Simulation summary

When CCr2 (space group #164) is calculated with DFT (LDA), the mean density of states in a window of roughly ±0.2 eV centred on EF is 0.722 states/eV per atom and the average Fermi velocity is 3.802 10⁵ m/s. When ordered Cd0.75Zn0.25S0.5Se0.5 (space group #35) is calculated with r2SCAN+D3(BJ), the harmonic average of the effective mass of holes over crystal directions is 0.334 m0. When Cd7Se2Te5 (space group #160) is calculated with DFT-r2SCAN, the conduction-band effective mass is 0.09 m0. We ran DFT-PBEsol on In5P2As3 (space group R3m) (-1.5% biaxial strain in the (11-20) plane) and found that its volume is 26.6 Å³/atom. We ran SevenNet-l3i5 (machine-learned potential) on Al2InN3 (space group #8) (biaxially strained by +2% in the (010) plane) and found that its energy difference ΔE with respect to the unstrained lattice is 9.877 meV atom⁻¹ and its mean in-plane stress σ∥ (positive = tensile) is 6.345 GPa. We ran MACE-MPA-0 (machine-learned potential) on VTi3O6 (space group #146) (uniaxially strained by +0.75% along [11-20]) and found that its energy difference ΔE with respect to the unstrained lattice is 0.262 meV atom⁻¹ and its uniaxial stress (tension positive) is 1.062 GPa. We ran DFT (LDA) on a two-dimensional crystal of BiSnSbSe4 and found that its CBM depth below vacuum is 5.33 eV. When matlockite-type BaFI (space group #129) is calculated with PET-MAD-S 1.6 (machine-learned potential), the ΔEf is -3.31 eV atom⁻¹. We ran PET-OMat-S+D3(BJ) (machine-learned potential) on Sb2Te3 (space group #166) and found that its Hill-averaged shear modulus GH is 15.22 GPa, its aggregate Young's modulus Y (VRH) is 38.05 GPa, its elastic stiffness c11 is 54.83 GPa, its elastic stiffness c12 is 12.38 GPa, its elastic stiffness c13 is 19.84 GPa and its elastic stiffness c33 is 26.06 GPa. When it is measured, the shear modulus is 18 GPa (polycrystal, 300 K, resonant ultrasound) and the Young's modulus is 45 GPa (polycrystal, 300 K, resonant ultrasound). We ran DFT-PBEsol on LaNbSe4 (space group P-4m2) (at 4.5 GPa) and found that its a-axis lattice constant is 4.523 Å, its lattice parameter c is 6.932 Å, its calculated density is 6.415 g/cm3, its ⟨dNN⟩ is 2.716 Å, its shortest center-to-vertex distance in the Se coordination polyhedron is 2.584 Å and its distance from selenium to the furthest atom in its first coordination sphere is 3.234 Å. We ran DFT-PBEsol on CoNa2SiO4 (space group #12) and found that its volume is 9.6 Å³/atom. When vacancy-ordered double perovskite PdCs2I6 is calculated with DFT-HSE06, the calculated band gap Eg is 0.49 eV.